## AlScGe [C2/m, No. 12], (100)-oriented surface, 8.2 Å film
HSE06 results
density of states within about 0.2 eV of the Fermi level: 0.344 states/eV per atom

## Hg2Cd5Te7 [Cm, No. 8], As on the Te site (site 3 of 7), 1 in 21
r2SCAN results
substitution energy: 1.4 eV

## AgRbO2 [Cmcm, No. 63]
HISS results
calculated smallest direct gap: 4.024 eV

## CaCs2I4 [I4/mmm, No. 139], (100)-oriented surface, 15.1 Å film
HSE06 results
electron affinity: 1.6 eV

## A15 V3Si [Pm-3n, No. 223], Ga on the Si site, 1 in 8
MS-PBEl results
density of states within about 0.4 eV of the Fermi level: 1.212 states/eV per atom

## NbTa2AsP2, (010) slab, about 15 Å thick ({10-10} on the underlying hexagonal axes), with V for the outermost Ta
HSE06 results
density of states within about 0.2 eV of the Fermi level: 0.117 states/eV per atom
spin polarisation near the Fermi level: 48.38 %
largest spin moment on one atom: 1.864 μB

## Ta2W2S3Se5 [Cm]
r²SCAN+D3(BJ) results
formation energy: -0.9 eV per atom

## Sc2Au3Ag [P4mm]
PBEsol results
remark: without LO-TO splitting
highest zone-center phonon frequency: 239 cm⁻¹

## Sc2Co2Zn [Immm], (100) surface, 11.8 Å film
r²SCAN+rVV10 results
density of states within about 0.2 eV of the Fermi level: 0.697 states/eV per atom

## Sn2CsBr5 [Fmmm, No. 69], neutral Sn monovacancy, 32-atom cell
r2SCAN results
calculated widest gap near the Fermi level: 1.746 eV
calculated gap between filled and empty levels: 1.225 eV
measured: undoped Sn2CsBr5 (I4/mcm): band gap 3.3 eV (powder, diffuse reflectance)

## Na2KPO3S [Cm, No. 8], neutral Na antisite on the K site, 32-atom cell
r2SCAN results
mean outward shift of the defect site's first shell of neighbours: -0.035 Å
largest shift of a host atom: 0.089 Å

## Al3GaAsSb3 [P3m1, No. 156], (11-20)-oriented surface, 4.3 Å film
sX-LDA results
calculated band gap: 1.9 eV

## Sn2AlLa9 [P4/mmm, No. 123], neutral Al antisite on the Sn site, 24-atom cell, from the pure elements
BLYP results
remark: doubtful: it includes the strain energy of another functional's geometry
formation energy: 0.7 eV

## AgAuZr2 [P4mm, No. 99], (110)-oriented surface, 9.8 Å film
PBEsol results
calculated band gap: 0.0 eV

## AlZn4Ti5 [P4/mmm, No. 123], (110)-oriented surface, 4.0 Å film
PBEsol results
surface energy: 1.8 J/m²

## Fe5Si3 [Cmmm, No. 65]
PBEsol results
net magnetic moment: 0.5 μB per atom
measured: Fe5Si3 (D8_8 (Mn5Si3 type), P63/mcm): saturation moment per atom 0.606 μB (0 K)